Within DFT-HSE06, CdTe2 (cadmium telluride) (Pa-3) is found to have a computed minimum direct band gap of 1.30 eV and a computed fundamental gap including spin–orbit effects of 0.98 eV. When CdTe2 (Pa-3) is measured, the band gap is 1.08 eV (film, indirect gap).